DFT (PBEsol) predicts that wurtzite InAs (space group P63mc) (remark: doubtful) has a Hill shear modulus of 24.03 GPa, a VRH-averaged elastic modulus E of 62.97 GPa, a second-order elastic constant C11 of 89.23 GPa, a second-order elastic constant C12 of 45.22 GPa, a second-order elastic constant C13 of 30.29 GPa and a second-order elastic constant C33 of 108.2 GPa. In the lab, InAs (F-43m) shows a shear modulus of 28 GPa and a Young's modulus of 74 GPa.
PBE+U predicts that double perovskite La2NiO6Ru has a magnetization M of 0.0 μ_B/atom.
HSE06@PBE predicts that a sheet of GaTe has a calculated lowest direct bandgap of 2.324 eV.
PBE0 predicts that GdScO3 (space group P3m1) has a magnetization M of 1.4 μ_B/atom.
DFT (PBE) predicts that Al2BiLaO6 (space group R32) (+2.25% shear deformation between [1-100] and [0001]) (remark: doubtful: the cells may differ in a second way, such as a distortion that only some of them made, so their differences needn't come from the stated change) has a hole conductivity effective mass (directional harmonic mean) of 1.492 mₑ.
HSE06@PBE gives AgAuBr2 (space group P3m1) (remark: doubtful: the step to a band edge, which was taken from another method's bands, may not hold here) a calculated lowest direct bandgap of 1.278 eV.
PBE0@PBE gives CdZnSSe (space group Pmc21) (-1.2% uniaxial strain along [010]) a calculated band gap E_g of 2.8 eV. As measured, Cd0.5Zn0.5S0.5Se0.5 (wurtzite, P63mc) has a band gap of 2.45 eV (film, 300 K, optical transmission).
DFT (PBEsol) gives CoMn2O3 (space group P-3m1) a magnetization M of 1.9 μ_B/atom.
EAM (force field) predicts that Al4AuCu (space group I422) (+2% strain along the [001] axis, no transverse cell relaxation) has an E_strained − E_unstrained of 2.053 meV/atom and an applied uniaxial stress (σ > 0 for tension) of 1.896 GPa.
DFT (PBEsol) gives LiO4V2 (space group P2/m) (remark: doubtful: it includes the strain energy of another functional's geometry) an energy difference ΔE with respect to the P21/m phase of -0.49 meV/atom.
PBEsol+D3(BJ) predicts that HgS (mercuric sulfide) (space group P6_3mc) (+2.25% biaxial strain in (0001), no Poisson relaxation) has an E_strained − E_unstrained of 10.76 meV/atom and an average of the two in-plane principal stresses (tension taken as positive) of 3.011 GPa.
DFT (PBE) gives CoAl2 (space group P-3m1) (at 2 GPa) a DOS near E_F (about ±0.2 eV) of 0.586 states/eV per atom, a spin polarization around the Fermi energy of -4.17 % and a maximum atom-resolved spin moment of 0.487 μ_B.
rev-vdW-DF2 predicts that ordered W0.25Mo0.75Se2 (space group Pmm2) (remark: doubtful: two programs disagree under rev-vdW-DF2) has a hole conductivity effective mass (directional harmonic mean) of 0.987 mₑ.
HSE06 hybrid DFT predicts that a free-standing 2D crystal of GeS4Sb2 (-1.2% in-plane uniaxial strain perpendicular to the shortest lattice vector) (remark: doubtful) has a CBM depth below vacuum of 4.8 eV.
EAM (force field) predicts that Ag4CoFe3Pt4 (space group Pmm2) (remark: without LO-TO splitting) has a top zone-centre optical mode of 230 cm⁻¹.
rev-vdW-DF2 predicts that Bi2PbSb2Te7 (space group P3m1) has a ΔH_f of -0.2 eV/atom.